DFT results

LAK gives InGaAs₂ (space group Pmn2₁) (on the lattice of InGaP2) a hole mass (harmonic mean over directions) of 0.188 m_e.

PBE predicts that Ge₄Sn₂S₄TeSe (space group Amm2) has a hole mass (harmonic mean over directions) of 0.165 m_e.

r2SCAN predicts that alpha-AgSbS2 (space group C2/c) has a hole mass (harmonic mean over directions) of 1.237 m_e.

PBEsol gives Ca₂AlTaO₆ (space group P4/mmm) a hole mass (harmonic mean over directions) of 1.203 m_e.

PBEsol predicts that GaAl₂B₂N₅ (space group Cm) (-1% uniaxial strain along [001]) (remark: doubtful) has a hole mass (harmonic mean over directions) of 0.853 m_e.

GFN1-xTB (tight binding) predicts that GeSi4 (space group C2/m) has a hole mass (harmonic mean over directions) of 0.262 m_e.

LDA predicts that GaBP₂ (space group R3m) (remark: doubtful: the gap is so narrow that the bands may be inverted) has a hole mass (harmonic mean over directions) of 0.254 m_e.

PBEsol gives MgCdZn₂O₄ (space group Amm2) a hole mass (harmonic mean over directions) of 0.482 m_e.

PBE gives LiPtO₆Cl (space group P312) a hole mass (harmonic mean over directions) of 1.733 m_e, a shear modulus (Hill average) of 30.24 GPa, a Young's modulus (Hill average) of 79.80 GPa, an elastic constant C11 of 251.9 GPa and an elastic constant C12 of 101.5 GPa.

PBEsol predicts that MgZn₃Te₄ (space group Pm) has a hole mass (harmonic mean over directions) of 0.258 m_e.

PW91 gives a two-dimensional crystal of BiSbSeTe₂ (+4.5% uniaxial strain in its plane, at right angles to a shortest lattice vector, other dimensions held) a hole mass (harmonic mean over directions) of 0.505 m_e.

PBE predicts that HfZrO4 (space group P4/mmm) (at 4 GPa) (remark: doubtful) has a hole mass (harmonic mean over directions) of 0.714 m_e.

LAK predicts that Pb₂ZrSnO₆ (space group Cm) (-1.2% biaxial strain in the (001) plane) has a hole mass (harmonic mean over directions) of 0.679 m_e.

LDA predicts that LaYSc₂O₆ (space group Cm) (-1% biaxial strain in the (001) plane) (remark: doubtful) has a hole mass (harmonic mean over directions) of 1.892 m_e.

LDA predicts that cubic hafnia (space group Fm3̄m) has a hole mass (harmonic mean over directions) of 0.705 m_e, a shear modulus (Hill average) of 125.5 GPa, a Young's modulus (Hill average) of 329.0 GPa, an elastic constant C11 of 617.8 GPa and an elastic constant C12 of 124.8 GPa. In the lab, HfO2 (P21/c) shows a shear modulus of 109.2 GPa (powder, sonic resonance at room temperature). In the lab, HfO2 (monoclinic, P21/c) shows a Young's modulus of 240 GPa (298 K).

PBE predicts that K₃CuCr₂O₈ (space group P3̄m1) (on the lattice of K3NaCr2O8) (remark: doubtful) has a hole mass (harmonic mean over directions) of 7.779 m_e.

r2SCAN predicts that InGaAl₄As₆ (space group C222) has a hole mass (harmonic mean over directions) of 0.232 m_e.

GFN1-xTB (tight binding) gives a two-dimensional crystal of W₂Se₃S (+3% uniaxial strain along a shortest lattice vector, other dimensions held) a hole mass (harmonic mean over directions) of 0.753 m_e, an energy relative to the unstrained cell of 8.799 meV/atom and a uniaxial stress, positive in tension of 2.925 N/m.

PBE+D3(BJ) gives Ge3Si3N8 (space group Pm) (-3% biaxial strain in the (001) plane, other dimensions held) (remark: doubtful) a hole mass (harmonic mean over directions) of 8.890 m_e.

PBEsol predicts that In₂Ga₃P₂As₃ (space group Imm2) (at 1 GPa) has a hole mass (harmonic mean over directions) of 0.076 m_e.

r2SCAN predicts that In₄YSc₃N₈ (space group P3m1) has a hole mass (harmonic mean over directions) of 1.985 m_e.

PBEsol gives TaNb₂AsO₁₀ (space group Pm) (-3% uniaxial strain along [010]) (remark: doubtful: the gap is so narrow that the bands may be inverted) a hole mass (harmonic mean over directions) of 1.896 m_e.

GLLB-SC gives Si₂GeO₆ (space group C2) (+1.5% uniaxial strain along [100]) (remark: doubtful) a hole mass (harmonic mean over directions) of 3.731 m_e.

PBE gives NaCuH₂S₂ (space group Pccm) (-0.5% biaxial strain in the (010) plane) (remark: doubtful) a hole mass (harmonic mean over directions) of 1.481 m_e.

PBE predicts that Li₂HCl (space group P4/mbm) has a hole mass (harmonic mean over directions) of 0.733 m_e.

PBE gives CsI (space group Fm-3m) (+3% biaxial strain in the (001) plane) a hole mass (harmonic mean over directions) of 1.177 m_e.

PBE+D3(BJ) predicts that SrBiCuSe3 (space group Cmcm) (on the lattice of SrBiCuS3) has a hole mass (harmonic mean over directions) of 0.279 m_e.

r2SCAN gives ScInN₂ (space group R3̄m) a hole mass (harmonic mean over directions) of 0.425 m_e.

PBEsol predicts that Pb₂HfTiO₆ (space group P4/mmm) has a hole mass (harmonic mean over directions) of 0.425 m_e.

rev-vdW-DF2 gives alpha-SnSe (space group Pnma) (+2.25% uniaxial strain along [010], other dimensions held) (remark: doubtful: the k-points may have missed a band edge, or a crossing of bands) a hole mass (harmonic mean over directions) of 0.317 m_e. In experiments on unstrained SnSe (orthorhombic, distorted NaCl, Pnma), the hole mass is 0.15 m_e.

vdW-DF-cx predicts that Li₇NbO₆ (space group R3) has a hole mass (harmonic mean over directions) of 1.237 m_e.

PBEsol gives CdZnSSe (space group P3m1) (on the lattice of MgZnSSe) a hole mass (harmonic mean over directions) of 0.306 m_e.